[DFT-LDA] RuFeNiAl (space group F4̄3m, #216): calculated energy band gap = 0.00 eV
[DFT (PBE)] Ba₂SI₂ (space group Ibam, #72) (remark: doubtful): directionally averaged hole effective mass (harmonic mean) = 2.708 m_e
[DFT (PBE)] InGaN2 (space group P-4m2), -3% biaxial strain in the (001) plane: volume per atom = 13.4 Å3/atom
[DFT (PBEsol)] Cd₃Zn₂Se₅ (space group R3m, #160), (112̄0)-plane biaxial strain: +1%: electron effective mass m* = 0.06 m_e
[CHGNet 0.3.0+D3(BJ) (machine-learned potential)] LiNbO₃ (space group C2/m, #12), (010)-plane biaxial strain: -2.25%: E_strained − E_unstrained = 2.723 meV atom⁻¹, mean in-plane stress σ_∥ (positive = tensile) = -1.552 GPa
[DFT (PBE)] In₃Al₂As₃Bi₂ (space group Cm, #8), in the In₃Al₂As₃Sb₂ lattice: ⟨d_NN⟩ = 2.624 Å, ⟨d⟩ from the Bi site to its 4 NNs = 2.780 Å
[DFT (PBE)] SmCrSb₃ (space group Pbcm, #57): volume per atom = 24.7 Å3/atom
[SevenNet-l3i5 (machine-learned potential)] NbO₂ (space group I4₁/amd, #141), (001)-plane biaxial strain: -1%: volume per atom = 12.4 Å3/atom [measured: unstrained NbO2 (I41/a): volume 11.68 Å³/atom (diffraction)]
[PET-MAD-S 1.6 (machine-learned potential)] vacancy-ordered double perovskite Cs₂SnI₆: polycrystalline P-wave velocity = 1.843 km s⁻¹, isotropic aggregate V_S = 0.975 km s⁻¹, elastic Debye temperature θ_D = 91.25 K
[DFT (PBE)] chalcopyrite CuInSe₂ (space group I4̄2d, #122), ε_[001] = -2%, uniaxial: mean strain normal to the load axis = 0.791 %
[DFT (PBE)] Ca2PbF6 (space group P-3m1), +1% biaxial strain in the (11-20) plane: unit-cell parameter a = 4.034 Å, length of lattice vector c = 9.935 Å, mass density = 4.809 g/cm3, ⟨d_NN⟩ = 2.396 Å, minimum first-shell coordination distance d_min of Pb = 2.524 Å, d_max from Pb to its first coordination shell = 2.656 Å
[DFT (PBEsol)] SrNiO₂ (space group Cmcm, #63), (100)-layered antiferromagnetic order: mass density = 5.411 g/cm3, ⟨d_NN⟩ = 2.017 Å
[DFT-LDA] hcp Ru (space group P63/mmc) (remark: doubtful): electronic density of states near the Fermi level (within about 0.2 eV) = 0.805 states/eV per atom
[r2SCAN meta-GGA] PbGe (space group F4̄3m, #216), under 4.5 GPa pressure: N(E_F) = 0.111 states/eV per atom
[CHGNet 0.3.0 (machine-learned potential)] chalcopyrite ZnSiP₂ (space group I4̄2d, #122): volume per atom = 19.3 Å3/atom
[DFT (PBEsol)] PtPdNi₂Si₄ (space group Pm, #6): minimum first-shell coordination distance d_min of Si = 2.297 Å, d_max from Si to its first coordination shell = 2.739 Å